Calculations on the (100) surface of La2NBi (P4/nmm, #129) (film thickness 4.8 Å) with HSE yield a computed energy band gap of 1.1 eV. Experimentally, MgCu2O3 (Pmmn) has a band gap of 1.0 eV. With DFT-LDA, we obtain for MgCu2O3 (Pmmn) a computed energy band gap of 0.0 eV. Calculations on a freestanding sheet of TaHfSe (P4/nmm, #129) (1L nanosheet) with HSE06+D3(BJ) yield a computed energy band gap of 0.0 eV. Experimentally, Mg3CdTe4 (alloy, F-43m) has a band gap of 2.8 eV (film). Calculations on Mg3CdTe4 (Pm-3m) with PBEsol+SOC yield a computed energy band gap of 0.0 eV. With GGA-PBEsol, we obtain for the (010) surface of Ga2Hf (Cmmm, #65) (film thickness 12.7 Å) a computed energy band gap of 0.0 eV. With HSE, we obtain for a film, in (110) orientation, of AlNiLaMg (slab thickness of about 8 Å, surface indexed in the ordered cell) a computed energy band gap of 0.0 eV. With GGA-PBEsol, we obtain for the (001) surface of clinopyroxene FeCaGe2O6 (film thickness 7.8 Å) a computed energy band gap of 0.0 eV. With v2-sregTM, we obtain for NbV5Ta (P-1, #2) a computed energy band gap of 0.0 eV. With r2SCAN+SOC, we obtain for the (110) surface of Ru5TiSi4 (P4/mmm, #123) (film thickness 8.3 Å) a computed energy band gap of 0.0 eV. In experiments on bulk AgAlO2 (Pna21), the band gap is 2.95 eV (powder). With HSE, we obtain for the (100) surface of silver aluminium oxide (AgAlO2) (Pna2_1, #33) (film thickness 10.7 Å) a computed energy band gap of 2.0 eV. Calculations on WMoNb10 (C2/m, #12) with HSEsol yield a computed energy band gap of 0.0 eV. Calculations on the (110) surface of Cu2ZrS3 (C2/m) (10.9 Å film) with DFT-LDA yield a computed energy band gap of 0.8 eV. Calculations on the (11-20) surface of MoTiC (R3m, #160) (film thickness 6.0 Å) with HSE yield a computed energy band gap of 0.0 eV. Calculations on a freestanding sheet of ZrSnO3 (R-3, #148) (3-layer-thick film) with r2SCAN+rVV10 yield a computed energy band gap of 2.5 eV. Calculations on Zn4SbP3I4 (Cm, #8) with HSE06+D3(BJ) yield a computed energy band gap of 0.5 eV. Calculations on Al2CuPd (Fm-3m, #225) with GGA-PBEsol yield a computed energy band gap of 0.0 eV.